DFT results

compound & symmetry & case & method & remark & top optical phonon [cm-1] & lab value \\
\hline
Ag$_{3}$Si & Pmm2 & - & PBEsol & without LO-TO splitting & 210 & - \\
MoN$_{3}$V$_{2}$ & R32 & - & PBEsol & without LO-TO splitting & 651 & - \\
nitrogen(IV) oxide (NO$_{2}$) & P$\bar{1}$ & at 8 GPa & optPBE-vdW & without LO-TO splitting & 1748 & NO2 (Im-3) at ambient pressure: highest zone-centre phonon 1724 cm⁻¹ (Raman) \\
HgMgS$_{2}$ & P$\bar{4}$m2 & -1% uniaxial strain along [100] & PET-OMAD-S (machine-learned potential) & without LO-TO splitting & 347 & - \\
HgMg$_{4}$S$_{2}$Se$_{3}$ & R3m & - & r2SCAN & without LO-TO splitting & 387 & - \\
Co$_{2}$CuMnN & P4/mmm & - & HSE06 & without LO-TO splitting & 727 & - \\
zinc tin diarsenide (ZnSnAs$_{2}$) & R3m & - & PBEsol & without LO-TO splitting & 240 & - \\
ClTeY & P4/nmm & - & PBEsol & without LO-TO splitting & 272 & - \\